compound & space group & functional & cell volume per atom [Å³ per atom] & expt. \\
\hline
PtPdTe2Se2 & #6 & PBE+D3(BJ) & 21.5 & - \\
MoP & P63/mmc & PET-MAD-S 1.6 (machine-learned potential) & 14.4 & MoP (P-6m2): volume 14.35 Å³/atom (diffraction) \\
Cu6In3AlGa2O12 & P-31m & BLYP & 13.3 & - \\
Li6VCl8 & #225 & r2SCAN & 17.7 & volume 18.18 Å³/atom (diffraction) \\